DFT results

[hybrid DFT (HSE06)] ordered Sn0.25Si0.75O2 (space group No. 160), on the lattice of GeSi3O8: calculated Eg = 5.6 eV
[hybrid DFT (HSE06)] MgAl2H8, sheet, +1.5% biaxial strain in its plane: calculated smallest direct gap = 5.952 eV
[PET-OMAD-S+D3(BJ) (machine-learned potential)] InSe, nanosheet (remark: without LO-TO splitting): highest optical phonon frequency at Γ = 230 cm-1
[PBE+D3(BJ)] CaZrO2I2 (space group No. 99), at 2 GPa: lattice constant a = 3.780 Å, cell parameter along the c axis = 8.767 Å, ρ_calc = 5.529 g/cm^3, mean distance to the closest neighbouring atom = 2.504 Å, shortest bond length from Ca to its first coordination sphere = 2.345 Å, longest Ca bond length in the first coordination shell = 2.345 Å
[r2SCAN+D3(BJ)] ordered Zr0.5Ti0.5Cl4 (space group No. 3), +1.5% biaxial strain in the (001) plane, other dimensions held (remark: doubtful): me* = 6.03 m_e
[DFT (LDA)] Ta6CN2 (space group P312), +2.4% uniaxial strain along [0001]: mean ε_trans = -0.683 %
[PBE0@PBE] Ga3AlAs4 (space group P3m1): calculated smallest direct gap = 1.811 eV; vs experimental value: Ga0.75Al0.25As (alloy, F-43m): band gap = 1.81 eV (film, 300 K, direct, reflectivity)
[SevenNet-l3i5 (machine-learned potential)] PtCoGe2 (space group No. 26): lowest Γ-point phonon frequency excluding acoustic modes (imaginary reported as negative) = 55.78 cm-1
[DFT-PBE] Hf3NbS8 (space group P2/m): DOS within ~0.4 eV of EF = 0.249 states/eV per atom
[revPBE] CaPbS2 (space group P4/mmm): me* = 0.17 m_e
[DFT-PBE] HfSTe, nanosheet, +1.5% biaxial strain in its plane (remark: without LO-TO splitting): highest optical phonon frequency at Γ = 288 cm-1
[DFT-PBEsol] GeSi2N4 (space group Pm), -1.5% uniaxial strain along [010]: longitudinal stress in uniaxial tension (+) or compression (−) = -7.034 GPa
[rigid-ion Morse (force field)] Li8SiGeO8 (space group No. 38), +1.6% uniaxial strain along [010], other dimensions held: strain energy = 1.271 meV/atom, longitudinal stress in uniaxial tension (+) or compression (−) = 2.644 GPa
[DFT (r2SCAN)] HfZrSiGeTe8, sheet, +1% uniaxial strain along a shortest lattice vector (remark: doubtful): CBM depth below vacuum = 4.0 eV
[MACE-MPA-0 (machine-learned potential)] SrCaTi2O6 (space group No. 121) (remark: without LO-TO splitting): highest optical phonon frequency at Γ = 801 cm-1
[LDA (VWN)] PtMoSe3Te (space group No. 156): DOS within ~0.2 eV of EF = 0.578 states/eV per atom
[DFT-PBE] CoFe (space group No. 221) (remark: doubtful: it includes the strain energy of another functional's geometry): total-energy difference E − E_I41/amd = -120.3 meV/atom
[PW91] CsTiBr3 (space group No. 194), +1% biaxial strain in the (0001) plane (remark: doubtful: the k-mesh, or the interpolation on it, may be too coarse): maximum atom-resolved spin moment = 1.243 μ_B
[PET-OMat-S (machine-learned potential)] BiSbTe3, nanosheet: lowest Γ-point phonon frequency excluding acoustic modes (imaginary reported as negative) = 38.50 cm-1
[PBE+D3] AlBNAs (space group P-6m2): volume = 16 Å3/atom
[DFT-PBEsol] PtPdTe2Se2 (space group No. 6), +1.2% uniaxial strain along [010]: DOS within ~0.2 eV of EF = 0.418 states/eV per atom, strain energy = 1.058 meV/atom, longitudinal stress in uniaxial tension (+) or compression (−) = 1.292 GPa
[DFT (r2SCAN)] Ag3AsSe3 (space group No. 161), at 6 GPa: lattice constant a = 11.10 Å, cell parameter along the c axis = 8.142 Å, ρ_calc = 7.285 g/cm^3, mean distance to the closest neighbouring atom = 2.470 Å, shortest bond length from Ag to its first coordination sphere = 2.537 Å, longest Ag bond length in the first coordination shell = 2.797 Å; vs experimental value: Ag3AsSe3 (R3c) at ambient pressure: a = 11.299, c = 8.759 Å (diffraction)
[WC] MgCr2O4 (space group No. 36): magnetic moment per atom = 0.0 μ_B/atom
[DFT-PBE] α-Sn (space group Fd-3m): volume = 37 Å3/atom; vs experimental value: volume = 34.19 Å³/atom (diffraction)